With DFT-PBEsol, we obtain for GaAlO₃ in Cm a volume of 10.0 Å³ per atom. With PBE+U, we obtain for Eu₃TiO₅ in I4/mcm a volume of 15.4 Å³ per atom. With PET-OMAD-S (machine-learned potential), we obtain for ordered CdS₀.₇₅Se₀.₂₅ in Cm (at p = 6 GPa) a volume of 23.5 Å³ per atom. Calculations on TmNi₃Ga₂ in P6/mmm with DFT-PBE yield a volume of 14.8 Å³ per atom. Calculations on InGa4Sb5 in R3m (-1.5% uniaxial strain along [0001]) with PET-OMat-S (machine-learned potential) yield a volume of 31.0 Å³ per atom. Calculations on L12 PtCu₃ (at p = 7.5 GPa) with MEAM (force field) yield a volume of 12.2 Å³ per atom. Calculations on HfWO5 in Pm (-0.75% biaxial strain in the (100) plane) with DFT-PBE yield a volume of 13.9 Å³ per atom. As measured, unstrained Co2SiO4 (Pnma) has a volume of 10.62 Å³/atom (diffraction). With DFT-PBE, we obtain for Co₂SiO₄ (cobalt orthosilicate) in Fd3̄m ((001) in-plane biaxial strain of +1%) a volume of 9.8 Å³ per atom. Calculations on Hg4Te2SeS in Cm with PET-OMAD-S (machine-learned potential) yield a volume of 33.2 Å³ per atom. With DFT-PBEsol, we obtain for TiSiC₂ in P3m1 ((112̄0) in-plane biaxial strain of +0.8%) a volume of 11.6 Å³ per atom. Calculations on Fe₂Pt₃Ni₃ in Cmmm (at p = 15 GPa) with DFT-PBE yield a volume of 12.4 Å³ per atom. Calculations on Zr₄GeP₇ in Pm with DFT-PBEsol yield a volume of 16.5 Å³ per atom.